smithite (AgAsS2): calculated and measured properties

Band gap: measured: 1.95 eV (powder, diffuse reflectance absorption edge) | calculated: r²SCAN 1.82 eV; G0W0 from r²SCAN 2.28 eV; TASK 2.24 eV; r²SCAN+rVV10 1.54 eV; HSE06 2.29 eV
Density: measured: 4.9 g/cm³ (smithite); 4.926 g/cm³ (smithite, calculated from measured cell, X-ray); 4.88 g/cm³ (smithite, directly measured on mineral); 4.93 g/cm³ (smithite, calculated from X-ray cell) | calculated: r²SCAN 4.78 g/cm³; r²SCAN+rVV10 4.92 g/cm³
Volume: measured: 20.81 Å³/atom (diffraction) | calculated: r²SCAN+rVV10 20.82 Å³/atom; r²SCAN 21.46 Å³/atom